Simulation summary

Compound  Space group  Case  experiment  Functional  Remark  Result
orthorhombic GeSe  -  freestanding sheet, 2-layer  GeSe (orthorhombic (GeS-type, Pnma)): ionisation energy = 5.47 eV (photoemission)  rSCAN  -  valence band maximum below the vacuum level 4.81 eV
Ga₂AlSbAs₂(010) slab  #44  film thickness 8.3 Å  -  PBE+D3(BJ)  doubtful: it includes the strain energy of another functional's geometry  specific surface energy 0.76 J m⁻²
L10 NiPt  P4/mmm  (110) surface, 3.8 Å film  -  DFT (PBEsol)  -  net spin moment 0.58 μB/atom
Ge₃H  -  freestanding sheet, H → Br in the outermost H layer  -  DFT (PBEsol)  -  valence band maximum below the vacuum level 5.40 eV
Hf₂VSe₆  #12  -  -  vdW-DF  -  net spin moment 0.13 μB/atom
WMoS₂Se₂  #8  -  WMoS2Se2 (alloy, P63/mmc): optical gap = 1.74 eV (nanostructure, UV-Vis absorbance)  PBE+D3(BJ)  -  calculated E_gap 0.79 eV
layered hexagonal AlN(101̄0) slab  -  film thickness 11.5 Å  -  revPBE+D3  doubtful: it includes the strain energy of another functional's geometry  specific surface energy 2.48 J m⁻²
PtAu₄  #166  point defect Pb_Pt, 1-in-7 replacement  -  rev-vdW-DF2  -  near-Fermi-level density of states (DOS, window half-width ≈ 0.4 eV) 0.359 states/eV per atom